DFT results

* Y2Co2SiGe (Imma): HSE12s bulk modulus B 97 GPa
* hexagonal PtRh5 (P-62m): PET-OMat-S (machine-learned potential) (remark: without LO-TO splitting) highest phonon wavenumber at q = 0 (without LO–TO splitting) 231 1/cm
* hexagonal ZrIrGe (P-6m2): rSCAN theoretical energy gap 0.00 eV; vs measured: ZrIrGe (Pnma): band gap = 0 eV (a metal, no gap)
* tetragonal Ba2SbH (P4/nmm): PET-MAD-S 1.6 (machine-learned potential) modulus of rigidity (Hill average) 21.46 GPa, Hill-averaged Young's modulus 52.22 GPa, elastic constant C11 61.52 GPa, elastic constant C12 13.14 GPa, elastic constant C13 12.19 GPa, elastic constant C33 80.00 GPa
* HfNbCu2Si4 (P4mm), on the lattice of TiNbCu2Si4: r2SCAN+SOC electronic DOS in a window of about ±0.2 eV centered on the Fermi energy 0.177 states/eV per atom
* orthorhombic Sc2GaP (Cmcm): GGA-PBEsol electronic DOS in a window of about ±0.2 eV centered on the Fermi energy 0.463 states/eV per atom
* Y2Ir3Zn (R-3m): MACE-MPA-0 (machine-learned potential) bulk modulus B 156 GPa
* hexagonal BaCaSe2 (P6_3/mmc): r²SCAN crystal density 4.507 g/cm3, average nearest-neighbor distance ⟨dNN⟩ 3.081 Å, a-axis length 4.383 Å, c lattice constant 14.85 Å, average distance from the Se site to its 6 nearest neighbors 3.143 Å